NaC₁₂ [#191] / GFN1-xTB (tight binding) / density of states within about 0.4 eV of the Fermi level: 0.111 states/eV per atom
SrTiO₃ [#99], at the lattice parameters of BaTiO₃ / HSEsol / calculated band gap: 3.28 eV [experiment: unstrained SrTiO3 (perovskite): band gap 3.2 eV (approximate value)]
bcc Mo / r2SCAN / volume: 15.7 Å³ per atom [experiment: volume 15.59 Å³/atom (diffraction)]
WO₃ [#221] / HSE06@PBE / calculated band gap: 2.18 eV [experiment: WO3 (monoclinic, P21/c): band gap 2.8 eV]
ordered PbS₀.₅Se₀.₅ [#123] / LDA (VWN) / calculated band gap: 0.17 eV [experiment: PbS0.5Se0.5 (alloy, Fm-3m): band gap 0.33 eV (300 K)]
KLaHfPbO6 [F-43m] / PBEsol (remark: doubtful) / hole mass (harmonic mean over directions): 1.369 m_e
SnCuO₂, ultrathin sheet, in-plane uniaxial ε = +4.5%, ⊥ shortest lattice translation, other dimensions kept constant / PBEsol (remark: doubtful) / density of states within about 0.2 eV of the Fermi level: 0.385 states/eV per atom
TiReS2Te2 [P-6m2] / LDA / density of states within about 0.2 eV of the Fermi level: 0.777 states/eV per atom / spin polarisation near the Fermi level: 10.65 % / largest spin moment on one atom: 0.351 μB
Ti₂Ta₂Ru₅Al [#38], ε_[001] = -1%, uniaxial / PBEsol / energy relative to the unstrained cell: 1.380 meV/atom / uniaxial stress, positive in tension: -2.853 GPa
ScGaGe [#194] / PET-OMAD-S (machine-learned potential) / volume: 17.5 Å³ per atom
ordered Sc₀.₃₇₅Ga₀.₂₅Al₀.₃₇₅N [#156] / PET-MAD-S 1.6 (machine-learned potential) / lowest optical phonon at the zone centre (negative if imaginary): 51.38 cm⁻¹
rutile SnO₂ [#136] / LDA / mean electron effective mass: 0.19 electron masses [experiment: electron mass 0.3 m_e (density-of-states)]
ordered Ge₀.₇₅Si₀.₂₅ [#160] / GFN1-xTB (tight binding) / lowest optical phonon at the zone centre (negative if imaginary): 56.98 cm⁻¹
B1 ZrN / revPBE / density of states within about 0.2 eV of the Fermi level: 0.343 states/eV per atom / mean Fermi velocity: 9.964 10⁵ m/s
K₅NI₂ [#123] / SevenNet-0 (machine-learned potential) / formation energy: -0.58 eV per atom
WHfO₄ [#65] / PBE / volume: 12.2 Å³ per atom
LiCd3 [Pm-3m] / PET-OMat-S (machine-learned potential) / longitudinal speed of sound in a polycrystal: 2.550 km/s / transverse speed of sound in a polycrystal: 0.995 km/s / elastic Debye temperature: 122.1 K
Sn3Se2O4 [C2] / SCAN / calculated band gap: 1.08 eV
AgCrO₂ [#10] / RPBE / net magnetic moment: 0.00 μB per atom
WRuIrCo [#47] / LDA / formation energy: -0.18 eV per atom
LuCo4B [P6/mmm] / PBEsol / volume: 11.6 Å³ per atom
Sr₂PdZnSi₆ [#8], external pressure of 20 GPa / revPBE / density of states within about 0.2 eV of the Fermi level: 0.213 states/eV per atom
WMo₂VS₈ [#156] / PBE / net magnetic moment: 0.06 μB per atom
CaHf2W2S6 [P4/mmm], at 5 GPa / PBEsol / lattice constant a: 4.738 Å / lattice constant c: 8.885 Å / density: 7.966 g/cm³ / mean distance to the nearest neighbour: 2.475 Å / shortest distance from Ca to its first shell of neighbours: 3.124 Å / longest distance from Ca to its first shell of neighbours: 3.351 Å